Formula & Space group & System & Method & Electron-phonon mass enhancement parameter λ & measured \\
\hline
BaLa5In2 & P4/mmm & - & linear response in PBEsol & 1.25 & - \\
Mo6OsGe & Pm-3 & - & linear response in r²SCAN & 1.11 & - \\
Nb4MoGaAl2 & I4/mcm & - & linear response in PBEsol & 0.78 & - \\
CaC$_{6}$ & P6/mmm, hexagonal & spin-orbit: if heavy & linear response in r²SCAN & 1.09 & CaC6 (R-3m): electron–phonon coupling constant = 0.71 (by McMillan's formula, McMillan formula) \\
Nb$_{4}$SiC$_{3}$ MAX phase & - & spin-orbit: if heavy & linear response in r²SCAN & 0.82 & - \\
PdBe$_{2}$ & Pnma, orthorhombic & - & linear response in r²SCAN & 0.39 & - \\
Ni$_{3}$Be$_{5}$ & Im-3m, cubic & spin-orbit: if heavy & linear response in r²SCAN & 0.34 & - \\
ZrNb$_{2}$C$_{3}$ & P4/nmm, tetragonal & spin-orbit: if heavy & linear response in r²SCAN & 1.07 & - \\